Computed values

According to PET-OMat-S (machine-learned potential), indium mononitride (InN) has a formation enthalpy of 0.03 eV atom⁻¹. Experiment gives it a formation enthalpy of -21 kJ/mol (wurtzite, 298 K).
At the RPBE level, Ni4Si3Ge in Pm (remark: doubtful: it includes the strain energy of another functional's geometry) shows a formation enthalpy of -0.38 eV atom⁻¹.
According to revPBE+D3(BJ), trigonal MgTl2C2 in P-3m1 has a formation enthalpy of 1.21 eV atom⁻¹.
According to DFT-r2SCAN, tetragonal NaLaSn2O6 in I-42m has a formation enthalpy of -2.37 eV atom⁻¹.
At the DFT-PBE level, tetragonal SnGe3 in I-42d shows a formation enthalpy of 0.02 eV atom⁻¹.
According to DFT-PBE, KAgGeS3 in P21 has a formation enthalpy of -0.58 eV atom⁻¹.
According to DFT-PBE, β-iron monoboride (FM ordering) has a formation enthalpy of -0.37 eV atom⁻¹. Experiment gives FeB (Pnma) a formation enthalpy of -71.2 kJ/mol (powder, 298 K).
At the DFT-r2SCAN level, orthorhombic Ba2GaPO6 in Pmm2 (remark: doubtful: it includes the strain energy of another functional's geometry) shows a formation enthalpy of -2.51 eV atom⁻¹.
At the PW91 level, cubic Hf3Sn in Fm-3m shows a formation enthalpy of -0.01 eV atom⁻¹.
According to DFT (LDA), Ge2Nb3C3Sn2 in R3m has a formation enthalpy of 0.44 eV atom⁻¹.
According to PET-OMat-S (machine-learned potential), KNaGe7 in P3m1 has a formation enthalpy of 0.04 eV atom⁻¹.
According to DFT (LDA), rhombohedral SbBiSeTe2 in R3m has a formation enthalpy of -0.22 eV atom⁻¹.